Computed values

| Formula | Space group | System | experiment | Functional | Remark | Atomic volume [Å^3/atom] |
|---|---|---|---|---|---|---|
| CoPd | R-3m | - | - | GGA-PBE | - | 13.4 |
| BaSrZr2O6 | Amm2 | +0.75% uniaxial strain along [010] | - | GGA-PBEsol | - | 14.5 |
| AgAlAs2P2 | C2 | at 1.5 GPa | - | MACE-MPA-0 (machine-learned potential) | - | 20.8 |
| AlCu | R-3m | +1.2% uniaxial strain along [0001] | unstrained AlCu (C2/m): volume 14.03 Å³/atom (diffraction) | PW91 | - | 13.7 |
| Ga3AlO6 | Cm | - | - | CHGNet 0.3.0 (machine-learned potential) | - | 10.7 |
| Hg2Mn2SeTe3 | P3m1 | - | - | r2SCAN meta-GGA | doubtful: it relaxed to a cell whose proportions differ from the given one's by over 8% | 28.1 |
| zinc-blende ZnTe | - | - | volume 28.22 Å³/atom (diffraction) | PBE+D3(BJ) | - | 28.2 |
| Ga2AlP3 | I-4m2 | -0.75% biaxial strain in the (001) plane | - | GGA-PBEsol | - | 20.1 |
| Sr2MgIrO6 | Fm-3m | -2.4% biaxial strain in the (001) plane | - | PET-OMat-S (machine-learned potential) | not the ground state | 12.3 |
| copper monotelluride (CuTe) | F-43m | - | CuTe (Pmmn): volume 22.45 Å³/atom (diffraction) | GGA-PBEsol | - | 24.3 |
| Pb3Ge2Si | P3m1 | at 0.5 GPa | - | PET-OMat-S (machine-learned potential) | - | 32.3 |
| PbSnS2 | P4mm | - | - | DFT-LDA | - | 23.5 |
| GaP | R-3m | +1% biaxial strain in the (11-20) plane | unstrained GaP (F-43m): volume 20.24 Å³/atom (diffraction) | MACE-MPA-0+D3(BJ) (machine-learned potential) | - | 20.3 |
| BeAl | P-6m2 | at 2 GPa | - | SevenNet-0 (machine-learned potential) | - | 12.5 |
| Ga4Al2P3Sb3 | P-4m2 | P-4m2 order with 22% unlike pairs | - | GGA-PBE | - | 25.1 |
| Li2SnBr4Cl2 | I4/mmm | - | - | GGA-PBEsol | - | 28.2 |
| orthorhombic cesium lead bromide | - | +2.4% biaxial strain in the (001) plane | unstrained CsPbBr3 (Pnma): volume 39.66 Å³/atom (293 K, diffraction) | GGA-PBE | - | 41.5 |
| Hg4InFeO7 | P63/mmc | - | - | PBE+U | - | 15.8 |
| HfTiNbN3 | Cmmm | - | - | GGA-PBEsol | - | 10.5 |
| wurtzite beryllium selenide | - | - | - | GGA-PBE | - | 17.4 |
| Pb2AsTaO6 | Fm-3m | - | - | SevenNet-l3i5 (machine-learned potential) | - | 14.1 |
| LaGa2 | Imma | - | LaGa2 (P6/mmm): volume 23.71 Å³/atom (diffraction) | optB88-vdW | - | 23.6 |
| SiO2 | P6222 | - | volume 13.23 Å³/atom (diffraction) | rev-vdW-DF2 | - | 13.8 |
| Hg2PBr | R3m | - | - | GGA-PBEsol | - | 29.2 |
| Na2ZnTe2 | P21/c | - | - | GGA-PBE | - | 30.5 |
| Sc3Ga2N5 | C2/m | -1.5% biaxial strain in the (100) plane | - | GGA-PBEsol | - | 10.3 |
| PbHgZnS3 | P3m1 | - | - | MACE-MPA-0 (machine-learned potential) | - | 27.0 |
| SrMgBr4 | P4/mmm | - | - | r2SCAN meta-GGA | - | 30.1 |
| zircon-type lutetium orthovanadate | - | - | volume 12.80 Å³/atom (298 K, diffraction) | GGA-PBE | - | 13.2 |
| CuAgB2C2 | P-3m1 | - | - | PET-OMat-S (machine-learned potential) | doubtful: it relaxed to a cell whose proportions differ from the given one's by over 8% | 11.0 |
| bcc cobalt | - | - | Co (Fm-3m): volume 11.17 Å³/atom (diffraction) | PET-OMat-S (machine-learned potential) | - | 11.0 |
| 2H-AgCoO2 | P63/mmc | +0.75% biaxial strain in the (0001) plane | - | r2SCAN meta-GGA | - | 11.0 |